Simulation summary

When CdMn3Se2Te2 (R3m) (at 2 GPa) is calculated with r2SCAN (remark: not the ground state), the unit-cell edge length a is 4.324 angstrom, the c lattice constant is 42.33 angstrom, the crystal density is 5.017 g/cm³ and the average nearest-neighbor distance is 2.600 angstrom. We ran PBEsol on MoSbF6 (P3) (remark: not the ground state) and found that its crystal density is 4.282 g/cm³, its average nearest-neighbor distance is 2.078 angstrom, its unit-cell edge length a is 5.485 angstrom and its c lattice constant is 14.81 angstrom. When ordered Mg0.5Zn0.5CuO2 (Pmm2) (Pmm2 order with 100% unlike pairs) is calculated with r²SCAN-L, the DOS near EF (about ±0.4 eV) is 0.300 states/eV per atom. When ordered PbSn0.5Si0.5Sb2 (I-4) (at 4.5 GPa) is calculated with PBEsol, the average volume per atom is 26 Å^3/atom. When CrO2Cl2 (P21) (at 1 GPa) is calculated with r²SCAN+D3(BJ), the theoretical bandgap is 2.2 eV. We ran r2SCAN on silver indium selenide (R-3m) (+2% uniaxial strain along [11-20]) and found that its average volume per atom is 23 Å^3/atom. Measurements on unstrained AgInSe2 (I-42d) find a volume of 27.00 Å³/atom (diffraction). We ran AM05 on RbO3I (R3m) (on the lattice of KO3I) and found that its theoretical bandgap is 2.5 eV. Measurements on unstrained RbO3I (R3m) find an optical gap of 4.0 eV (at an unstated temperature). When SbNiH6 (R-3) (at 3 GPa) is calculated with PBEsol+DMFT, the theoretical bandgap is 0.0 eV.